Benchmark for KEuPS4 (Pnma)

### Volume
| source | value | notes |
|---|---|---|
| experiment | 25.82 Å³/atom | 168 K, diffraction |
| r2SCAN+rVV10 | 25.11 Å³/atom | calculated |